BaCuSF (No. 129)
functional: PBEsol
remark: doubtful
reciprocal of the direction-averaged inverse hole effective mass: 0.876 mₑ

Sc₂InN₃ (No. 12)
functional: MACE-MPA-0 (machine-learned potential)
cell volume per atom: 12 Å3/atom

hexagonal NiSe, at 2.5 GPa
functional: r2SCAN
volumetric change: -1.889 %

YC₂ (No. 139)
functional: MS2
remark: doubtful: it includes the strain energy of another functional's geometry
formation energy per atom: 1.6 eV/atom
experimental value: YC2 (tetragonal, I4/mmm): formation enthalpy = -113 kJ/mol (298 K)

Li2MgMn3O8 (R-3m), +1.2% uniaxial strain along [0001]
functional: PBEsol
cell volume per atom: 10 Å3/atom

B₂S₂Te (No. 109), at 3 GPa
functional: PBE
remark: without LO-TO splitting
top zone-centre optical mode: 776 cm^-1

B2 HfCo (No. 221)
functional: r2SCAN
remark: doubtful
electronic density of states near the Fermi level (within about 0.2 eV): 0.397 states/eV per atom
mean Fermi velocity ⟨v_F⟩: 5.632 10⁵ m/s
spin polarisation near the Fermi level: 63.61 %

ullmannite NiSbS, +2.4% biaxial strain in the (001) plane, other dimensions held
functional: PBE
electronic density of states near the Fermi level (within about 0.4 eV): 0.469 states/eV per atom

SnYSbTe4, sheet
functional: HSE03
theoretical energy gap: 0.8 eV

Ni₂Ge (No. 194)
functional: PBEsol
density: 9.200 g/cm³
average nearest-neighbor distance: 2.365 Å
a: 3.974 Å
cell parameter along the c axis: 5.015 Å
average distance from the Ge site to its 11 nearest neighbors: 2.508 Å
experimental value: a = 3.95, c = 5.04 Å (NiAs type)

InGa3Al2N6 (Cm), +2% uniaxial strain along [100]
functional: PBEsol
theoretical energy gap: 1.6 eV

MnCdTe₂ (No. 160), on the lattice of MnHgTe2
functional: PBE
largest single-site spin moment (m_max): 4.164 Bohr magnetons

TaVN₂ (No. 174), +0.75% uniaxial strain along [0001]
functional: SevenNet-0 (machine-learned potential)
strain energy: 0.597 meV/atom
longitudinal stress in uniaxial tension (+) or compression (−): 2.381 GPa

Ge₃C₅ (No. 215)
functional: PBEsol
formation energy per atom: 0.7 eV/atom

Fe₂CoPt₂Ni₃ (No. 25)
functional: PW91
electronic density of states near the Fermi level (within about 0.2 eV): 0.626 states/eV per atom
spin polarisation near the Fermi level: -42.98 %
largest single-site spin moment (m_max): 2.948 Bohr magnetons

GeSi₃ (No. 42), -1.5% uniaxial strain along [001], other dimensions held
functional: GFN1-xTB (tight binding)
frequency of the lowest Γ-point optical mode (negative values denote imaginary frequencies): 97.91 cm^-1

fluorite CdF2 (Fm-3m), at 4 GPa
functional: PBE+D3
reciprocal of the direction-averaged inverse hole effective mass: 2.696 mₑ

double perovskite Cs₂AgSbCl₆, -1% uniaxial strain along [001]
functional: PET-OMAD-S (machine-learned potential)
cell volume per atom: 29 Å3/atom
experimental value: unstrained Cs2AgSbCl6 (Fm-3m): volume = 30.32 Å³/atom (213 K, diffraction)

Sn₄Se₃Te (No. 166)
functional: PET-MAD-S 1.6 (machine-learned potential)
formation energy per atom: -0.4 eV/atom

VFeP2S6 (C2)
functional: rVV10
cell volume per atom: 20 Å3/atom

SiSn (No. 8), +0.75% biaxial strain in the (001) plane
functional: PBEsol
theoretical energy gap: 0.0 eV

Al₄PAs₃ (No. 215), +1% uniaxial strain along [001]
functional: PBEsol
cell volume per atom: 22 Å3/atom

hexagonal MoP, -2% biaxial strain in the (0001) plane
functional: PBEsol
relative change in the (0001) interplanar spacing: 1.367 %

CuCdScO₃ (No. 156), at 8 GPa
functional: r2SCAN
cell volume per atom: 11 Å3/atom